| Compound | Space group | System | measured | Theory | Remark | Result |
|---|---|---|---|---|---|---|
| CuAl₂PN₄ | Pnma, #62 | - | - | an optimally tuned hybrid with spin-orbit coupling | - | theoretical E_gap 4.37 eV |
| ZrSn₂ | Fddd, #70 | (131) surface | - | DFT-r2SCAN | - | surface energy 1.09 J/m² |
| TlTi₂CO₂ | P6₃/mmc, #194 | - | - | DFT-r2SCAN | - | magnetization M 0.00 μ_B/atom |
| Al₂VO₄ | Imma, #74 | - | - | r2SCAN+U | - | theoretical E_gap 1.55 eV |
| Ba₂Rh₂In | C2/c, #15 | - | - | DFT-r2SCAN | - | magnetization M 0.00 μ_B/atom |
| Y₃Si | Pnma, #62 | - | - | DFT-r2SCAN | the magnetic order is undecided | largest site-resolved magnetic moment 0.16 μ_B; μ_0M 0.11 T; magnitude of the spin polarization at the Fermi level 19 %; min(E_non-FM) − E_FM 1 meV per magnetic atom |
| lanthanum dititanate (La₂Ti₂O₇) | P2₁, #4 | - | volume 12.65 Å³/atom (diffraction) | r2SCAN+U | - | atomic volume 12.8 A^3/atom |
| AcTcGe₃ | Pm3̄n, #223 | - | - | DFT-r2SCAN | - | calculated density 8.70 g cm⁻³; formation energy ΔE_cp relative to the most competing phases 99 meV atom⁻¹ |
| monostrontium ruthenate (SrRuO₃) | R3̄, #148 | - | SrRuO3 (Pnma): volume 12.08 Å³/atom (diffraction) | DFT-r2SCAN | - | atomic volume 13.7 A^3/atom |
| Ti₆PoS₁₄ | R3̄, #148 | - | - | HSE06+D3 | - | magnetization M 0.00 μ_B/atom |
| MgPt4Sn7 | P-43m | (111) surface, slab: large | - | the study of adsorption in BEEF-vdW (on RPBE's structures) | - | BEEF-vdW error estimate for E_ads(O) 0.60 eV; BEEF-vdW uncertainty in the adsorption energy of CO 0.14 eV; σ_BEEF-vdW(ΔE_ads(O) − ΔE_ads(CO)) 0.68 eV |
| Zn₂SnGeAs₄ | I4̄, #82 | - | - | DFT-r2SCAN | - | atomic volume 23.9 A^3/atom |